At the LDA level, rutile HfO2 shows a Hill shear modulus of 109.0 GPa, a Young's modulus (Voigt–Reuss–Hill average) of 284.6 GPa and a C44 of 108.4 GPa. Experiment gives HfO2 (P21/c) a shear modulus of 109.2 GPa (powder, sonic resonance at room temperature). Experiment gives HfO2 (monoclinic, P21/c) a Young's modulus of 240 GPa (298 K).

According to AM05, Cu3Au-type TiPt3 (+2.4% biaxial strain in the (001) plane, other dimensions held) has a density of states within about 0.2 eV of the Fermi energy of 0.402 states/eV per atom, an average electron speed at the Fermi level of 2.599 10⁵ m/s, a strain energy per atom of 28.55 meV atom⁻¹ and an avg. in-plane stress (+ = tension) of 12.18 GPa.

According to LDA, K2TaNbO6 [Fm-3m] (at 2.5 GPa) has a unit cell dimension a of 7.889 Å, a volumetric mass density of 6.062 g cm⁻³ and an avg. NN distance rNN of 2.134 Å.

At the GGA-PBE level, Zr6Ni16Ga6Ge [Fm-3m] shows a unit cell dimension a of 11.68 Å.